compound  space group  case  functional  result  observed
Lu2ScTl9  P-3m1  -  PET-MAD-S 1.6 (machine-learned potential)  lowest Γ-point phonon frequency excluding acoustic modes (imaginary reported as negative) 27.35 cm⁻¹  -
LiBaAs  P-6m2  +2.4% biaxial strain in the (0001) plane  DFT-PBEsol  lowest Γ-point phonon frequency excluding acoustic modes (imaginary reported as negative) 71.10 cm⁻¹  -
Ga2SeS  -  atomically thin sheet  RPBE  lowest Γ-point phonon frequency excluding acoustic modes (imaginary reported as negative) 63.34 cm⁻¹  -
delafossite CuAlO2  R-3m  -  DFT-PBEsol  lowest Γ-point phonon frequency excluding acoustic modes (imaginary reported as negative) 154.8 cm⁻¹; average ε∞ 5.653; direction-averaged n(0) 2.378; refractive index difference ne − no -0.347  electronic permittivity 5.1 (single crystal, in the basal plane, fit to refractive-index dispersion from interference fringes)
Ga6AlN3As4  R3m  -  PET-OMat-S (machine-learned potential)  lowest Γ-point phonon frequency excluding acoustic modes (imaginary reported as negative) 35.81 cm⁻¹  -
NbP  I41md  -4.5% biaxial strain in the (100) plane  DFT-PBE  lowest Γ-point phonon frequency excluding acoustic modes (imaginary reported as negative) 187.9 cm⁻¹  -
Ni5Hg4Ga  P4/m  -  PET-OMat-S (machine-learned potential)  lowest Γ-point phonon frequency excluding acoustic modes (imaginary reported as negative) 44.82 cm⁻¹  -
elpasolite K2NaFeF6  -  -  DFT-PBE  lowest Γ-point phonon frequency excluding acoustic modes (imaginary reported as negative) -46.32 cm⁻¹  -